DFT results

hafnium aluminum boride (HfAlB4) (No. 47); optB88-vdW (remark: doubtful: it includes the strain energy of another functional's geometry); energy of mixing from HfB2 and AlB2 in the P6/mmm structure 87.46 meV/atom
L12 Zr3Al, at 2 GPa; PBE; volume 21 Å³ per atom [lab value: Zr3Al (Pm-3m) at ambient pressure: volume = 21.18 Å³/atom (diffraction)]
Ti2InC MAX phase, -1% biaxial strain in the (0001) plane; PBEsol; density of states within about 0.2 eV of the Fermi level 0.303 states/eV per atom; energy relative to the unstrained cell 3.299 meV/atom; mean in-plane stress, positive in tension -3.646 GPa
aluminum gallium phosphide (AlGa3P4) (No. 121); GFN1-xTB (tight binding); volume 22 Å³ per atom
full-Heusler LuPd2Sn; PBEsol; density of states within about 0.2 eV of the Fermi level 0.438 states/eV per atom; mean Fermi velocity 5.716 10⁵ m/s; shear modulus (Hill average) 31.89 GPa; Young's modulus (Hill average) 88.58 GPa; elastic constant C11 155.5 GPa; elastic constant C12 121.7 GPa
GaBP2 (No. 115); PET-MAD-S 1.6 (machine-learned potential); lowest optical phonon at the zone centre (negative if imaginary) 185.6 cm⁻¹
potassium tin antimonide (KSnSb) (No. 186), on the lattice of KSnAs; r2SCAN; calculated band gap 0.9 eV [lab value: unstrained KSnSb (P63mc): band gap = 0.54 eV (powder, diffuse reflectance)]
gallium aluminum nitride (GaAlN2) (No. 166); HSE06@PBE; calculated smallest direct gap 4.172 eV
cubic CsSrCl3 (Pm-3m); HSE06@PBE; calculated smallest direct gap 6.518 eV
LiBO2 (I-42d), +1.5% biaxial strain in the (001) plane; HSE06@PBE; calculated band gap 9.3 eV [lab value: unstrained LiBO2 (P21/c): optical gap = 7.56 eV (vacuum-UV transmission cutoff)]
HfSiC2 (No. 156); SevenNet-l3i5+D3(BJ) (machine-learned potential); energy of formation 0.0 eV per atom
RuCuAl2 (P4/mmm); PW91; energy of formation -0.5 eV per atom
kotulskite (PdTe) (No. 194); r2SCAN; density of states within about 0.2 eV of the Fermi level 0.491 states/eV per atom; mean Fermi velocity 5.919 10⁵ m/s; Drude plasma energy (mean over directions) 5.664 eV; Drude plasma energy (in the basal plane) 5.131 eV; Drude plasma energy (along c) 6.602 eV; resistivity times mean free path, ρλ (mean over directions) 10.43 10⁻¹⁶ Ω m²
bcc Li; r2SCAN; electron-phonon coupling constant λ 0.431; electrons' mean free path at 300 K 12.93 nm [lab value: Li (phase not stated): electron–phonon coupling constant = 0.41 (empirical, from tunnelling, Tc and specific heat)]
wurtzite AlN (P63mc), -1% biaxial strain in the (0001) plane; PBE+D3(BJ); mean electron mass 0.31 electron masses
zinc-blende SiGe; BLYP; mean electron mass 0.14 electron masses
3R-CuScO2; r2SCAN; calculated band gap 2.5 eV [lab value: optical gap = 3.88 eV (3-layer polytype, powder, UV-vis absorption spectra)]
scandium yttrium gallium nitride (ScYGaN3) (No. 156); PBEsol; volume 12 Å³ per atom
hexagonal TiB2, +2% biaxial strain in the (0001) plane; PBEsol; lowest optical phonon at the zone centre (negative if imaginary) 508.9 cm⁻¹; electrons' mean free path at 300 K 43.31 nm
defect chalcopyrite CdAl2Se4; PET-OMAD-S (machine-learned potential); elastic constant C44 28.29 GPa; Poisson's ratio (Hill average) 0.265; longitudinal speed of sound in a polycrystal 3.711 km/s; transverse speed of sound in a polycrystal 2.098 km/s; elastic Debye temperature 236.7 K
Hg4TeSe3 (P-43m); PBE; volume 32 Å³ per atom
mercury lead fluoride (HgPb3F8) (No. 221); PET-OMAD-S (machine-learned potential); volume 16 Å³ per atom
Rb2Te (Fm-3m), on the lattice of K2Te; PBEsol; lowest optical phonon at the zone centre (negative if imaginary) 86.20 cm⁻¹; mean electronic relative permittivity 3.625; long-wavelength refractive index (mean over directions) 1.904; birefringence (extraordinary less ordinary index) 0.000
NiSi2 (Fm-3m); PBE (remark: without LO-TO splitting); top optical phonon 312 cm⁻¹
α-quartz SiO2 (No. 152), +3.6% uniaxial strain along [0001], other dimensions held; PBEsol; calculated band gap 5.6 eV [lab value: unstrained SiO2 (quartz, P3121): band gap = 9.0 eV (approximate)]
B1 TiC, +1.2% biaxial strain in the (001) plane; PBEsol; volume 10 Å³ per atom [lab value: unstrained TiC (Fm-3m): volume = 10.13 Å³/atom (diffraction)]
YScIn2N4 (P4mm); PBEsol; bulk modulus 179 GPa
MoSi3C4 (No. 156); PET-OMAD-S (machine-learned potential); shear modulus (Hill average) 114.6 GPa; Young's modulus (Hill average) 291.6 GPa; elastic constant C11 382.2 GPa; elastic constant C12 124.9 GPa; elastic constant C13 109.1 GPa; elastic constant C33 472.7 GPa
MgGeN2 (No. 160); PBEsol; lowest optical phonon at the zone centre (negative if imaginary) 152.4 cm⁻¹
rock-salt BaTe, -1% biaxial strain in the (001) plane; WC; hole mass (harmonic mean over directions) 0.339 m_e
TiSi3C4 (P-4m2), +2% biaxial strain in the (001) plane; PBEsol; shear modulus (Hill average) 101.2 GPa; Young's modulus (Hill average) 257.2 GPa; elastic constant C11 392.1 GPa; elastic constant C12 41.07 GPa; elastic constant C13 130.4 GPa
strontium nitride (Sr2N) (No. 166); PET-OMAD-S (machine-learned potential); elastic constant C44 1.89 GPa; Poisson's ratio (Hill average) 0.277